Computed values

SnGe2N4 [P21/m] by r2SCAN -> volume 13.7 Å³/atom
vanadium gallium oxide VGaO3 [#148] by PBEsol -> volume 9.8 Å³/atom
Si2GeSn [R3m] by SevenNet-l3i5 (machine-learned potential) -> volume 24.8 Å³/atom
bcc indium by r2SCAN+D4 -> volume 26.2 Å³/atom; vs experiment: In (I4/mmm): volume 26.14 Å³/atom (diffraction)